DFT results

Ba10CaLa [I4/mmm, No. 139] | MACE-MPA-0 (machine-learned potential) | lowest optical phonon frequency at Γ (imaginary shown as negative): 27.77 cm-1
CCsFO3Sr [P-6m2, No. 187], +0.75% (11-20) biaxial strain | r²SCAN+D3(BJ)-ATM | strain-induced change in total energy: 0.568 meV atom⁻¹ | average of the two in-plane principal stresses (tension taken as positive): 0.685 GPa
Mg2SiO4 (magnesium orthosilicate) [I-42d, No. 122] | rigid-ion Morse (force field) | volume per atom: 11.6 Å³/atom [expt.: Mg2SiO4 (Pnma): volume = 10.33 Å³/atom (298 K, diffraction)]
KGaGeSeS3 [P1] | LDA (remark: without LO-TO splitting) | highest Γ-point phonon frequency: 385 cm-1
CuInSc [F-43m, No. 216] | r²SCAN+rVV10 | volume per atom: 20.2 Å³/atom
AgAu2Zn [Pm, No. 6] | HSE06 (remark: doubtful) | average Fermi velocity: 11.82 10⁵ m/s
Cd4PbS5 [R3m, No. 160], at the lattice parameters of Cd4HgS5 | r2SCAN | ⟨d_NN⟩: 2.524 Å | mean distance d_avg of the 4 nearest atoms from the Pb site: 2.777 Å
Mg2MoO8Sc2W [C2/m, No. 12] | PBEsol (remark: not the ground state; doubtful: the cells may be in different spin or electronic states, so their differences needn't come from the stated change) | enthalpy of formation: -2.57 eV atom⁻¹
β-HgS [F-43m], +1% uniaxial strain along [001] | BLYP | computed band gap: 0.00 eV [expt.: HgS (F-43m): optical gap = 0.54 eV (film, absorption edge from transmission and reflection)]
AgAu2Sb2Sn [P-4m2, No. 115] | PBEsol (remark: without LO-TO splitting) | highest Γ-point phonon frequency: 143 cm-1
InPd2Ta [P4/mmm, No. 123] | r2SCAN | ρ: 12.60 g/cm^3 | ⟨d_NN⟩: 2.825 Å | lattice constant a: 2.953 Å | c-axis lattice parameter: 7.687 Å | mean distance d_avg of the 12 nearest atoms from the In site: 2.894 Å
Rb2ThAu2S4 [C2/m] | mTASK | CBM effective mass: 0.64 m_0
NaCl-type cadmium selenide, +2% (001) biaxial strain | r2SCAN | ρ: 6.745 g/cm^3 | ⟨d_NN⟩: 2.802 Å | shortest Se–X distance (X in the first shell): 2.802 Å | maximum distance from Se to its first-shell neighbors: 2.900 Å | (001) out-of-plane strain: -1.434 % [expt.: unstrained CdSe (hexagonal, P63mc): density = 5.67 g/cm³]
Al2C2V3W [P3m1, No. 156] | r2SCAN | enthalpy of formation: -0.49 eV atom⁻¹
Pd6InSb [P-6m2] | PBEsol | single-crystal elastic constant C33: 283.6 GPa | single-crystal elastic constant C44: 29.58 GPa | Poisson's ratio (Voigt–Reuss–Hill average): 0.376 | longitudinal sound speed in the polycrystalline material: 4.561 km/s | transverse wave speed c_T in a polycrystalline solid: 2.037 km/s | Debye temperature Θ_D from the average sound velocity: 273.3 K
KAuSe2 [P4/mbm], -3% biaxial strain in the (100) plane | HSE06 | computed band gap: 1.78 eV
YSc3O8 [Cm], +0.8% biaxial strain in the (010) plane | r2SCAN | maximum distance from Sc to its first-shell neighbors: 2.307 Å | (010) out-of-plane strain: -0.845 %
F6HgPb [R-3, No. 148] | PBE0 (remark: doubtful: it relaxed to a cell whose proportions differ from the given one's by over 8%) | computed band gap: 3.73 eV
In2Pt [I4/mcm, No. 140], at the lattice parameters of RhIn2 | PBEsol | direction-averaged ω_p: 6.429 eV | in-plane Drude plasma frequency: 6.784 eV | free-carrier plasma energy in the c direction: 5.653 eV | ⟨ρλ⟩ (orientational average): 10.61 10⁻¹⁶ Ω m² | ρλ perpendicular to the c-axis: 10.39 10⁻¹⁶ Ω m² | product of resistivity and electron mean free path along the c direction: 11.07 10⁻¹⁶ Ω m²
BiO5V [C2/c, No. 15], -0.75% (001) biaxial strain | PET-OMat-S+D3(BJ) (machine-learned potential) | strain-induced change in total energy: 0.353 meV atom⁻¹ | average of the two in-plane principal stresses (tension taken as positive): -0.518 GPa
BiO2Y2 [I4/mmm, No. 139] | PET-OMat-S (machine-learned potential) (remark: without LO-TO splitting) | highest Γ-point phonon frequency: 520 cm-1
Hf4C2AsTe [P-6m2] | PBEsol | near-Fermi-level density of states (DOS, window half-width ≈ 0.2 eV): 0.296 states/eV per atom | Hill-averaged shear modulus G_H: 113.0 GPa | modulus of elasticity (Hill average): 277.3 GPa | single-crystal elastic constant C11: 285.5 GPa | single-crystal elastic constant C12: 90.94 GPa | single-crystal elastic constant C13: 114.6 GPa
Al5N6Sc [P-4m2, No. 115], +0.8% (110) biaxial strain | evGW@r²SCAN | computed lowest direct band-gap energy E_dir: 4.634 eV
Ge2N2O [Cmc21, No. 36], -0.8% (001) biaxial strain | PET-OMat-S (machine-learned potential) | volume per atom: 14.1 Å³/atom [expt.: unstrained Ge2N2O (Cmc21): volume = 13.68 Å³/atom (diffraction)]
BaS4Sn2Sr [P2/m, No. 10] | HSE06 | CBM effective mass: 0.29 m_0
EuNiZnAl2 [Fmm2] | r²SCAN+SOC | near-Fermi-level density of states (DOS, window half-width ≈ 0.4 eV): 1.331 states/eV per atom | highest spin moment of any atom: 6.376 μ_B | maximum on-site orbital magnetic moment (absolute value): 0.486 μ_B
Al3GaN4 [Amm2, No. 38], -1% (001) biaxial strain | PBEsol | computed band gap: 3.04 eV [expt.: Al0.75Ga0.25N (alloy, wurtzite, P63mc): band gap = 5.25 eV (film, 300 K, deep-UV photoluminescence)]
BrSTb [P4/nmm, No. 129] | PBEsol | volume per atom: 22.6 Å³/atom
FrHgLiSeTe [C2221, No. 20] | PET-MAD-S 1.6 (machine-learned potential) | Hill-averaged shear modulus G_H: 12.15 GPa | modulus of elasticity (Hill average): 30.88 GPa | highest zone-center phonon frequency of the computed cell: 276.7 cm-1 | E_mix (ref. FrLiHgSe2 and FrLiHgTe2, both I-4m2): 9.418 meV atom⁻¹ | Poisson's ratio (Voigt–Reuss–Hill average): 0.270 | longitudinal sound speed in the polycrystalline material: 2.453 km/s
Ag2MgS4Si [P-42m, No. 111] | mBEEF | enthalpy of formation: -0.74 eV atom⁻¹
AgPdSc [Cmcm, No. 63] | BLYP | enthalpy of formation: -0.67 eV atom⁻¹
BeCdSSe [Cm, No. 8] | TM (remark: doubtful: it includes the strain energy of another functional's geometry) | enthalpy of formation: -0.63 eV atom⁻¹